Calculated properties

- OsYSr2O6 [P21/c]: r²SCAN mean atomic volume 13.8 Å³ per atom
- CdMg2Se2S [Cmc21]: r²SCAN κL along a at 300 K (BTE, r2SCAN) 6.07 W m-1 K-1, BTE-calculated b-direction phonon thermal conductivity κph at 300 K in r2SCAN 6.13 W m-1 K-1, lattice contribution to the c-axis thermal conductivity at 300 K from Boltzmann transport theory at the r2SCAN level 7.26 W m-1 K-1, phonon mean free path at 50% cumulative lattice thermal conductivity at 300 K (BTE, r2SCAN) 139.8 nm, r2SCAN-BTE orientationally averaged lattice thermal conductivity at 300 K in the isotopically pure limit 6.67 W m-1 K-1, Γ_4ph/Γ_total of heat-carrying phonons at 300 K (r2SCAN, BTE) 13.1 %
- AcHf2N3 [P-3m1], (0001) surface: r²SCAN workfunction 3.09 eV
- dysprosium stannate [Fd-3m]: Boltzmann equation in the hybrid HSE06 fractional contribution of the wave-like channel to κph at T = 300 K (BTE, HSE06 force constants) 22.88 %, κL anisotropy (max/min) at 300 K from the HSE06 phonon BTE 1.00, lowest directional lattice thermal conductivity at 300 K from the Boltzmann transport equation with HSE06 2.33 W m-1 K-1, mode-averaged relative phonon linewidth ⟨Γ/ω⟩ (HSE06 + BTE, 300 K) 4.41 %, orientationally averaged κph at T = 300 K from the BTE with HSE06 force constants 2.33 W m-1 K-1, orientation-averaged phonon thermal conductivity at 300 K for a crystallite size of 20 nm, calculated with the HSE06 hybrid functional 1.51 W m-1 K-1
- In3MgSr [I-4m2]: r²SCAN magnetization M 0.00 Bohr magnetons per atom
- tetragonal lead titanate [P4mm]: r²SCAN Raman scattering efficiency of the strongest peak above 50 cm⁻¹ 835.7 10⁻⁹ per cm and steradian, total Raman scattering efficiency above 50 cm⁻¹ (excluding LO modes) 3822.2 10⁻⁹ per cm and steradian, strongest-peak-to-total Raman area ratio A_peak/A_total 22 %, maximum phonon frequency ω_max at the Gamma point (no NAC) 740 cm-1 [experimental value: highest zone-centre phonon 626.8 cm⁻¹ (tetragonal perovskite, ceramic, 300 K, unpolarised Raman)]
- ZnCu2GeTeS3 [Cm]: r²SCAN (remark: without LO-TO splitting) top zone-centre optical mode 351 cm-1
- La2PbS4 [I-42d]: r²SCAN formation enthalpy -1.97 eV/atom
- AlCo6Y12 [Im-3]: r²SCAN bulk elastic modulus 52 GPa
- Ti6Ba2O13 [C2/m]: r²SCAN+U theoretical lowest direct bandgap 0.86 eV
- Au6Cd8Al [R-3]: r²SCAN, with independent particles k (film, λ = 193 nm) 1.22, film n at 193 nm 0.86, thickness needed to block 193 nm light to OD 3 93 nm
- (210) GaY3N surface [Pm-3m]: r²SCAN surface energy 1.46 J m⁻²
- CdCu2SiSeS3 [Pmn21]: r²SCAN density ρ 4.63 g/cm3, ΔE vs. competing phases 17 meV atom⁻¹, cohesive energy of the solid 3.71 eV/atom
- Ba2PdSn3 [Fmmm]: r²SCAN magnetization M 0.00 Bohr magnetons per atom
- SnHgNa2S4 [I-4]: r²SCAN bulk elastic modulus 31 GPa
- chalcopyrite copper aluminum ditelluride: derived from AMSET without the carriers' screening of phonons (r²SCAN's bands fitted to HSE06's, with spin-orbit coupling), and from the phonons' Boltzmann equation (r²SCAN+rVV10) peak n-type ZT at 600 K with the lattice thermal conductivity scaled from 300 K 0.51